Calculated properties

We ran PET-OMat-S (machine-learned potential) on SrAl2Y (Fm-3m) and found that its lowest optical phonon at the zone centre (negative if imaginary) is 133.1 cm⁻¹.

We ran HSE12s on 1T-SnSe2 (#164) and found that its computed band gap is 1.30 eV. Measurements on SnSe2 (P-3m1) find a band gap of 1.2 eV (300 K, optical absorption).

When Br5 Ca4 P1 (#12) is calculated with DFT (PBEsol), the static dielectric constant is 7.9.

We ran DFT (r2SCAN) on As1 Cu1 S1 (#164) (on the lattice of CuAsSe) and found that its computed band gap is 0.00 eV.

We ran DFT (r2SCAN) on As3 Ga7 P3 Sb1 (#160) (-1.2% uniaxial strain along [0001]) and found that its volume is 22.3 Å³/atom.

When Ca2Y4SO7 (R3m) is calculated with SevenNet-0 (machine-learned potential), the volume is 17.1 Å³/atom.

We ran HISS on H4 I2 Rb2 S1 Se1 (#25) and found that its computed band gap is 4.95 eV.

When Ag1 Ir1 S2 (#160) is calculated with GW (G0W0@r²SCAN), the computed band gap is 0.83 eV.

When Au1 La2 Li1 O2 Te2 (#115) (on the lattice of LiLa2AuO2Se2) is calculated with DFT (r2SCAN), the static dielectric constant is 16.2.

When cubic ZrPt3 (-1.5% biaxial strain in the (001) plane) is calculated with MACE-MPA-0 (machine-learned potential), the volume is 16.4 Å³/atom. Experiment gives unstrained ZrPt3 (Pm-3m) a volume of 15.88 Å³/atom (diffraction).

We ran DFT (r2SCAN) on Pd3 Se2 (#155) (at 10 GPa) and found that its change in volume is -7.864 %.

We ran HSE12s on Au3 Ta1 (#123) and found that its density of states within about 0.2 eV of the Fermi level is 0.452 states/eV per atom and its mean Fermi velocity is 7.447 10⁵ m/s.

We ran DFT (PBEsol) on ScIrNiIn (F-43m) (remark: without LO-TO splitting) and found that its highest zone-center phonon is 246 cm-1.

We ran r²SCAN+rVV10 on I2 O2 Pb2 Sr1 (#12) (remark: without LO-TO splitting) and found that its highest zone-center phonon is 418 cm-1.

We ran DFT (r2SCAN) on GaSnIO6 (P312) and found that its density is 5.632 g/cm³, its mean distance to the nearest neighbour is 1.972 Å, its lattice constant a is 5.146 Å, its lattice constant c is 5.288 Å and its mean distance from the Sn site to its 6 nearest neighbours is 2.491 Å.

When Ca1 I6 In2 Pb1 (#146) is calculated with hybrid DFT (HSE06), the elastic constant C44 is 6.73 GPa, the highest zone-centre vibration of the computed cell is 151.8 cm⁻¹, the Poisson's ratio (Hill average) is 0.360, the longitudinal speed of sound in a polycrystal is 2.185 km/s, the transverse speed of sound in a polycrystal is 1.022 km/s and the elastic Debye temperature is 95.78 K.